First-principles data

TlCuS (P4/nmm, tetragonal); LDA; energy of formation: -0.30 eV per atom [experiment: formation enthalpy -88.31 kJ/mol, or -0.3051 eV/atom (298 K, EMF of cells with a Cu+ solid electrolyte)]
Ti5Se2S2 (C2/m, monoclinic); PET-OMAD-S (machine-learned potential); energy of formation: -1.29 eV per atom
Sr2MoWO8 (I-4m2, tetragonal); HSE06; energy of formation: -2.63 eV per atom
Mg2GePbP4 (I-4, tetragonal); HSE06; energy of formation: -0.26 eV per atom
Mo3S2Se3Te (Cm); HSE06+D3(BJ) (remark: doubtful: it includes the strain energy of another functional's geometry); energy of formation: -0.75 eV per atom
LaRhPdSbAs (P4/nmm, tetragonal); r2SCAN+SOC (remark: doubtful: it includes the strain energy of another functional's geometry); energy of formation: -1.07 eV per atom
Co3IrAl4 (Pmmm, orthorhombic); PBEsol; energy of formation: -0.68 eV per atom
Al2Ti2GeO9 (C2/m, monoclinic); r2SCAN; energy of formation: -2.77 eV per atom
Ag2BiInS4 (Pmn2_1, orthorhombic); r2SCAN+D3(BJ) (remark: doubtful: it includes the strain energy of another functional's geometry); energy of formation: -0.41 eV per atom
Ti3Ir (Immm, orthorhombic); PET-OMat-S (machine-learned potential); energy of formation: -0.57 eV per atom
MgLa2 (Cmcm); vdW-DF (remark: doubtful: it includes the strain energy of another functional's geometry); energy of formation: -0.06 eV per atom
W3GaAl3Ge2 (C2); r2SCAN; energy of formation: -0.07 eV per atom
Fe8Ni (I4/mmm, tetragonal); PBEsol; energy of formation: 0.03 eV per atom
Hf2Sn2PtSe10 (Cm), sheet, 1 layer; r2SCAN (remark: doubtful: it includes the strain energy of another functional's geometry); energy of formation: -0.85 eV per atom
CsRbIn2As2O (Cm); PBEsol; energy of formation: -0.76 eV per atom
Ba5Mg4Ga (P4/mmm, tetragonal); PBEsol; energy of formation: -0.12 eV per atom
AgAl4 (I4/mmm, tetragonal); SevenNet-0 (machine-learned potential); energy of formation: -0.02 eV per atom
Cu2Au6In (Immm, orthorhombic); PET-MAD-S 1.6 (machine-learned potential); energy of formation: -0.05 eV per atom
PbSbO2I (Cmcm, orthorhombic); MACE-MPA-0 (machine-learned potential); energy of formation: -1.27 eV per atom
SrAc2S2H4 (I4/mmm); r2SCAN+SOC; energy of formation: -1.43 eV per atom
V3S2 (I4/mmm), sheet, 1 layer; r2SCAN+rVV10; energy of formation: -0.83 eV per atom
Nb4Pt (C2/m, monoclinic); PBEsol; energy of formation: -0.24 eV per atom
Zr3Ti2NbN6 (P3m1); OFR2 (remark: doubtful: it includes the strain energy of another functional's geometry); energy of formation: -1.82 eV per atom
MgY6Ru5 (Immm, orthorhombic); mBEEF (remark: doubtful: it includes the strain energy of another functional's geometry); energy of formation: -0.30 eV per atom